Calculated properties

ErWB4 [Pbam]
functional: DFT-r2SCAN
cell volume per atom: 10 A^3/atom

LaGaTe2 [Pmc21]
functional: DFT-r2SCAN
cell volume per atom: 32 A^3/atom

La3CuSi2 [Pnma], without spin polarization
functional: r2SCAN+rVV10
cell volume per atom: 25 A^3/atom

CuGeAsS [R3m]
functional: DFT-r2SCAN
cell volume per atom: 20 A^3/atom

BaCoN [Pnma]
functional: DFT-r2SCAN
cell volume per atom: 21 A^3/atom

TmNiC2 [Amm2]
functional: DFT-r2SCAN
cell volume per atom: 12 A^3/atom

CaSe3 [P-421m]
functional: DFT-r2SCAN
cell volume per atom: 24 A^3/atom

RbAlO2 [I-42d]
functional: DFT-r2SCAN
cell volume per atom: 15 A^3/atom
measured: RbAlO2 (Fd-3m): volume 15.47 Å³/atom (diffraction)